{"compound": "intermetallic FePdNi2", "space_group": "R3m, rhombohedral", "system": "-1% [0001] uniaxial strain", "method": "EAM (force field)", "V/N [Å^3/atom]": 12.2}
{"compound": "ordered Ti0.5Zr0.5Ge", "space_group": "Cmmm, orthorhombic", "system": "under 5 GPa pressure", "method": "PET-OMAD-S (machine-learned potential)", "V/N [Å^3/atom]": 16.4}
{"compound": "ordered Na1.5Li1.5As", "space_group": "P3m1, trigonal", "method": "RPBE", "V/N [Å^3/atom]": 22.2}
{"compound": "Mg3N", "space_group": "P6322", "method": "GGA-PBE", "V/N [Å^3/atom]": 16.4}
{"compound": "PbGe3Se4", "space_group": "Pm, monoclinic", "system": "(001) in-plane biaxial strain of +1.5%", "method": "rev-vdW-DF2", "V/N [Å^3/atom]": 25.5}
{"compound": "Tl5Te3", "space_group": "I4/mcm", "expt.": "volume = 31.44 Å³/atom (diffraction)", "method": "PET-OMat-S (machine-learned potential)", "V/N [Å^3/atom]": 33.6}
{"compound": "cubic CoSrO3", "system": "(001) in-plane biaxial strain of -0.5%", "expt.": "unstrained CoSrO3 (Pm-3m): volume = 11.23 Å³/atom (diffraction)", "method": "GGA-PBEsol", "V/N [Å^3/atom]": 10.8}
{"compound": "Y2ScAlN4 (yttrium scandium aluminum nitride)", "space_group": "P2/m, monoclinic", "system": "under 6 GPa pressure", "method": "GGA-PBE", "V/N [Å^3/atom]": 12.1}
{"compound": "intermetallic AuAgPb3", "space_group": "C2, monoclinic", "system": "-4.5% [001] uniaxial strain", "method": "PET-MAD-S 1.6 (machine-learned potential)", "V/N [Å^3/atom]": 26.5}
{"compound": "La2O2Se", "space_group": "P-3m1, trigonal", "system": "(10-10) in-plane biaxial strain of +0.5%", "expt.": "unstrained La2O2Se (P-3m1): volume = 20.44 Å³/atom (diffraction)", "method": "r²SCAN", "V/N [Å^3/atom]": 20.9}
{"compound": "LiNaB2O4", "space_group": "I-4, tetragonal", "system": "-1.2% [110] uniaxial strain", "method": "GGA-PBE", "V/N [Å^3/atom]": 8.1}
{"compound": "Ga2AlSb3 (gallium aluminum antimonide)", "space_group": "Pm, monoclinic", "system": "+2% [001] uniaxial strain", "method": "r²SCAN", "V/N [Å^3/atom]": 29.5}